Computed values

We ran PBEsol on Ba₃Lu₄O₉ (space group R3) (+1.2% isotropic strain within the (101̄0) plane) and found that its volume is 16.1 Å³ per atom. Experimentally, unstrained Ba3Lu4O9 (R3) has a volume of 16.24 Å³/atom (diffraction).
When tetragonal S₂Si (space group I4̄2d) is calculated with r2SCAN+D3(BJ)-ATM, the volume is 21.8 Å³ per atom. Experimentally, S2Si (I-42d) has a volume of 21.34 Å³/atom (diffraction).
We ran MS2 on AlO₄V (space group F4̄3m) (-2% isotropic strain within the (001) plane) and found that its volume is 20.9 Å³ per atom.
We ran PET-OMat-S (machine-learned potential) on InTi₂Zn (space group P4/mmm) and found that its volume is 17.4 Å³ per atom.
We ran PET-OMAD-S (machine-learned potential) on ordered PbS₀.₄Se₀.₆ (space group R3̄m) and found that its volume is 27.3 Å³ per atom.
When ordered PbSnSe₀.₅STe₀.₅ (space group Cm) is calculated with MACE-MPA-0 (machine-learned potential), the volume is 29.1 Å³ per atom.
We ran MACE-MPA-0 (machine-learned potential) on Ba2OsO6 (space group P-3m1) and found that its volume is 15.0 Å³ per atom.
We ran r2SCAN+D3(BJ)-ATM on ordered VMo₀.₅W₀.₅O₅ (space group P4̄) (remark: not the ground state) and found that its volume is 13.1 Å³ per atom.
When MgZnTe2 (space group I-42d) (-0.5% biaxial strain in the (110) plane) is calculated with r²SCAN, the volume is 31.0 Å³ per atom.
When A15 AuV₃ (space group Pm3̄n) (-2.4% isotropic strain within the (001) plane) is calculated with r2SCAN+SOC, the volume is 13.7 Å³ per atom. In experiments on unstrained AuV3 (Pm-3m), the volume is 15.57 Å³/atom (diffraction).
When In₂Mn (space group P4/mmm) is calculated with HSE06, the volume is 24.1 Å³ per atom.
When ordered Mg₀.₂₅Zn₀.₇₅S (space group P4̄3m) is calculated with SCAN, the volume is 20.1 Å³ per atom.
We ran PET-OMat-S+D3(BJ) (machine-learned potential) on Al₂BGa₂P₅ (space group R3m) (+1% isotropic strain within the (101̄0) plane) and found that its volume is 18.7 Å³ per atom.
We ran r²SCAN on CuGeSiZr (space group P4/nmm) and found that its volume is 16.0 Å³ per atom.
When C₃Ga₂Hf₅ (space group R3̄m) (under an applied pressure of 4 GPa) is calculated with HSE06, the volume is 15.2 Å³ per atom.
When InP (space group P6₃/mmc) (under an applied pressure of 2 GPa) is calculated with mBEEF, the volume is 20.5 Å³ per atom. In experiments on InP (F-43m) at ambient pressure, the volume is 25.41 Å³/atom (diffraction).